With r2SCAN, we obtain for LaNiSiN (space group P4/nmm) a volume of 15 Å³/atom.
Calculations on Nb<sub>2</sub>PdC (space group R-3m) with SevenNet-0 (machine-learned potential) yield a volume of 15 Å³/atom.
Calculations on ordered Sr<sub>0.25</sub>Ca<sub>0.75</sub>O (space group Pm-3m) ((001) in-plane biaxial strain of +1%) with vdW-DF-C09 yield a volume of 15 Å³/atom.
With PBEsol, we obtain for Zn4S3Se (space group P-4m2) (at 4 GPa) a volume of 19 Å³/atom.
With PBEsol, we obtain for Mg<sub>2</sub>Au<sub>3</sub>Sb (space group P-3m1) a volume of 19 Å³/atom.
Calculations on MgIn3O (space group Pm-3m) with LDA yield a volume of 21 Å³/atom.
With r2SCAN, we obtain for wurtzite gallium phosphide a volume of 20 Å³/atom. In experiments on GaP (F-43m), the volume is 20.24 Å³/atom (diffraction).
With PBEsol, we obtain for Ir2Si (space group Fm-3m) a volume of 15 Å³/atom.
With SCAN+rVV10, we obtain for CaSc<sub>2</sub>Au<sub>3</sub> (space group P4/mmm) a volume of 20 Å³/atom.
With LDA, we obtain for Y<sub>2</sub>ScCu<sub>3</sub>O<sub>6</sub> (space group C2/m) a volume of 14 Å³/atom.
With SOGGA11-X, we obtain for wakefieldite (yttrium orthovanadate) a volume of 13 Å³/atom. In the lab, it shows a volume of 13.28 Å³/atom (diffraction).
Calculations on black phosphorus (space group Cmce) (-0.75% uniaxial deformation along [100]) with HSE06+D3(BJ) yield a volume of 18 Å³/atom. Experimentally, unstrained P (Cmce) has a volume of 19.03 Å³/atom (293 K, diffraction).
With r2SCAN, we obtain for full-Heusler Sr<sub>2</sub>AuBi a volume of 32 Å³/atom.
Calculations on PtS (space group P42/mmc) (-1% uniaxial strain along [100]) with GFN1-xTB (tight binding) yield a volume of 19 Å³/atom. Experimentally, unstrained PtS (P42/mmc) has a volume of 18.36 Å³/atom (diffraction).
Calculations on hexagonal tricobalt nitride with HSE06 (remark: doubtful) yield a volume of 11 Å³/atom.
Calculations on K<sub>2</sub>PbSnCl<sub>6</sub> (space group R3) with LDA yield a volume of 30 Å³/atom.
Calculations on TiRuSi (space group I4mm) with r2SCAN yield a volume of 14 Å³/atom. In the lab, TiRuSi (Ima2) shows a volume of 14.16 Å³/atom (diffraction).
With PBEsol, we obtain for Nb2FePtSn2 (space group I-42d) (+1.5% biaxial strain in the (100) plane) a volume of 19 Å³/atom.
With SevenNet-l3i5 (machine-learned potential), we obtain for V<sub>4</sub>GaSi (space group P4/mmm) a volume of 14 Å³/atom.
Calculations on MgSnPAs (space group Cc) with r2SCAN yield a volume of 26 Å³/atom.
Calculations on Ca<sub>2</sub>CuO<sub>3</sub> (dicalcium cuprate) (space group Immm) ((100) in-plane biaxial strain of -2%) with r2SCAN yield a volume of 12 Å³/atom. Measurements on unstrained Ca2CuO3 (Immm) find a volume of 12.56 Å³/atom (diffraction).
With r2SCAN, we obtain for GeO<sub>2</sub> (germanium dioxide) (space group Cc) a volume of 16 Å³/atom. In the lab, GeO2 (P42/mnm) shows a volume of 9.21 Å³/atom (diffraction).
With PET-MAD-S 1.6 (machine-learned potential), we obtain for InGaAsSb (space group R3m) a volume of 29 Å³/atom.
Calculations on LaScO<sub>3</sub> (lanthanum scandate) (space group P6<sub>3</sub>/mmc) with PBEsol yield a volume of 15 Å³/atom. In the lab, LaScO3 (Pnma) shows a volume of 13.31 Å³/atom (diffraction).